DFT results

According to r²SCAN+rVV10 and r²SCAN, ZnSr2P2 [Ibam] has a mean longitudinal polar phonon of 34 meV.
According to r²SCAN+U+rVV10, WO3N2H4 [P3221] has a volume of 8.8 Å³ per atom. Experimentally, it has a volume of 8.96 Å³/atom (100 K, diffraction).
According to r²SCAN+rVV10, TeSe3O [P1] (remark: without LO-TO splitting) has a top optical phonon of 641 cm⁻¹.
According to HSE06 + SOC, chalcostibite CuSbS2 has a undoped carriers of each sign (900 K) of 2.1e+16 per cm³.